{"compound": "In₇AlP₂As₆", "space_group": "Pm", "system": "at 4 GPa", "method": "PET-OMat-S (machine-learned potential)", "V/N [A^3/atom]": 26}
{"compound": "ordered Ge₀.₂₅Si₀.₇₅O₂", "space_group": "Cmmm", "method": "DFT (PBE)", "hole effective mass (harmonic mean over directions) [m0]": 1.311}
{"compound": "PtNi₂Al₃", "space_group": "Fmm2", "system": "+2.4% uniaxial strain along [100]", "method": "EAM (force field)", "V/N [A^3/atom]": 15}
{"compound": "4H-SnS2", "space_group": "P63mc", "method": "r2SCAN+rVV10", "computed energy gap [eV]": 1.3, "lab value": "band gap 2.22 eV (4-layer polytype, optical absorption)"}